| Formula | Symmetry | Case | experimental value | Functional | Remark | Computed Eg [eV] |
|---|---|---|---|---|---|---|
| Mg₃P₂ (magnesium phosphide) | #164 | -1% biaxial strain in the (0001) plane | unstrained Mg3P2 (Ia-3): band gap = 1.6 eV (approximate value) | GW (G0W0@LDA) | - | 1.98 |
| InGaAl2N4 | Pm | - | - | GW (G0W0@PBE) | - | 2.81 |
| PtFe | #221 | - | PtFe (P4/mmm): band gap = 0 eV (metallic, no gap) | RPBE | not the ground state | 0.00 |
| CoMgAl₄O₈ | #216 | - | - | AM05 | - | 0.53 |
| CuZr | #8 | - | - | PW91 | - | 0.00 |
| GaAlO₃ | #8 | +2% biaxial strain in the (001) plane | GaAlO3 (alloy, R-3c): band gap = 6.45 eV (film, XPS energy-loss onset) | HSE06@PBE | - | 4.83 |
| Ta₂VMn | #10 | +1% biaxial strain in the (001) plane | - | revPBE | - | 0.00 |
| Ba₂MnMoO₆ | #225 | - | - | rSCAN | - | 0.00 |
| SnF₂Br₂ | #65 | -1.2% biaxial strain in the (010) plane | - | HSE06 | - | 2.61 |
| tetragonal zirconium dioxide | - | -1.2% biaxial strain in the (110) plane | unstrained ZrO2 (tetragonal, P42/nmc): band gap = 5.8 eV | GW (G0W0@PBE) | - | 5.42 |
| Co₂GeSi | #4 | - | - | PBEsol | - | 0.00 |
| RuCo₂NiSi₈ | #8 | at 12 GPa | - | PBEsol | - | 0.00 |
| Au₂GaAlS₄ | #82 | at 6 GPa | - | HSE06@PBE | - | 1.47 |
| GeSi₅ | #156 | +2.25% biaxial strain in the (0001) plane | - | GW (G0W0@PBE) | - | 0.86 |
| Pt2Cu3 | I4/mmm | - | - | LDA | - | 0.00 |
| wurtzite AlSb | P63mc | - | AlSb (phase not stated): band gap = 1.6 eV (indirect, approximate absorption edge, optical absorption) | AM05 | - | 0.99 |